r2SCAN run on MnTa2 [I4/mmm, No. 139] finished: D(E) averaged from about 0.2 eV below to about 0.2 eV above EF = 0.343 states/eV per atom, average Fermi velocity = 6.611 10⁵ m/s
MS0 run on Pt2HfSSe5 [P3m1, No. 156] (remark: doubtful: it includes the strain energy of another functional's geometry) finished: formation energy = -0.71 eV/atom
rev-vdW-DF2 run on HfS2 [R-3m, No. 166], 1.5 GPa finished: calculated smallest valence-to-conduction band gap at the same k-point = 1.801 eV
HSE06 run on B19 PtMo, uniaxial strain ε = +1% along [001] finished: calculated energy band gap = 0.00 eV
PBEsol run on CoCu2SiSe4 [I-42m] (remark: not the ground state) finished: net magnetization = 0.34 Bohr magnetons per atom
LDA run on L12 Pt3Ag [Pm-3m], +1.6% uniaxial strain along [001] finished: D(E) averaged from about 0.2 eV below to about 0.2 eV above EF = 0.886 states/eV per atom, average Fermi velocity = 4.425 10⁵ m/s, E_strain = 1.356 meV atom⁻¹, σ_uniaxial (tensile > 0) = 2.019 GPa
HSE06 run on B19 MoIr [Pmma], -2% biaxial strain in the (001) plane finished: volume per atom = 14.1 Å³ per atom [experimental value: unstrained MoIr (Pmma): volume = 14.64 Å³/atom (diffraction)]
SCAN+rVV10 run on In2Cd2O5 [R3m, No. 160] finished: conduction-band effective mass = 0.12 m_0
HSE06 run on CrNa2OCl5 [Cm, No. 8] finished: net magnetization = 0.11 Bohr magnetons per atom
PET-MAD-S 1.6 (machine-learned potential) run on MgAg6Al [P4/mmm] finished: softest optical mode frequency at q = 0 (negative if unstable) = 41.23 cm-1
PBEsol run on La3NOS2 [C2/m, No. 12] finished: formation energy = -2.41 eV/atom
PBEsol run on ZnLiCsO2 [I-4m2, No. 119] finished: bulk modulus K = 56 GPa